compound	space group	method	bulk modulus [GPa]	expt.
Ba2 Hf2 O9 Ta1 Tl1	P-3m1	DFT (r2SCAN)	177	-
alpha-vanadia	-	r2SCAN+U+rVV10	79	bulk modulus 50 GPa
Cs4Cu3AuTe14Se2	P1	r2SCAN+rVV10	19	-
Ni2Pd2Cu	I4/mmm	DFT (r2SCAN)	189	-
Cd1 Fe1 In1 O6 Ti1	Pmn21	r2SCAN+U	174	-
manganese monogermanide	P213	DFT (r2SCAN)	78	bulk modulus 106 GPa (cubic B20, powder, neutron diffraction under pressure)
Mo2 N3 Nb1	Pmn21	DFT (r2SCAN)	340	-
Pt1 Sc4 Si4	C2/m	DFT (r2SCAN)	119	-